Simulation summary

crystal  space group  system  experiment  theory  result
Zr5Cd4SnB8  P3m1  -  -  r²SCAN  cell volume per atom 14.3 Å³/atom
Sr5Bi3  P63/mcm  face: (0 0 1)  -  r²SCAN+rVV10  weighted surface energy of the Wulff shape 0.67 J/m^2; relative area of the most exposed facet family in the Wulff construction 27 %; Wulff shape flatness 1.14; elongation ratio of the Wulff shape 1; Wulff shape sphericity Ψ 0.97; formation energy at a particle size of 5 nm -0.899 eV/atom
SeO2  Pbcm  -  -  DD-RSH-CAM with spin-orbit coupling  calculated band gap E_g 6.25 eV
Ca2Y2HfSi3O13  P-1  -  -  DD-RSH-CAM  calculated DD-RSH-CAM band gap 8.58 eV
boron monosulfide  P-3c1  -  -  rev-vdW-DF2  magnetic moment 0.00 μB/atom
potassium peroxide  Cmce  -  volume = 19.10 Å³/atom (diffraction)  r²SCAN  cell volume per atom 18.8 Å³/atom
Sr5V3O13  P63/m  -  -  HSE  site magnetic moment (max.) 0.90 μ_B; μ_0M_s 0.00 T; E(lowest non-FM order) − E(FM) -5 meV per magnetic atom
La4Au3Ge  Pmm2  -  -  r²SCAN  G 18 GPa; tensile modulus 50 GPa
TiV2O7  Pa-3  (1 0 0)-oriented surface, on: anion  -  r²SCAN+U  anion-site hydrogen adsorption energy ΔE_ads -0.42 eV
Ru5ZnAl7  I4mm  -  -  GGA-PBEsol  volumetric mass density 7.20 g/cm^3; E_compound − E_competing phases 38 meV atom⁻¹; density of states at the Fermi level 0.30 per eV per atom
Ca2VWO6  P21/c  (010) surface  -  r²SCAN+U  E_surf 1.36 J/m^2
ZnGeMoO6  Pbcn  -  -  HSE  calculated E_g (direct) 3.78 eV; bandgap calculated with spin–orbit coupling (SOC) 3.78 eV; volumetric mass density 5.91 g/cm^3; E_compound − E_competing phases 58 meV atom⁻¹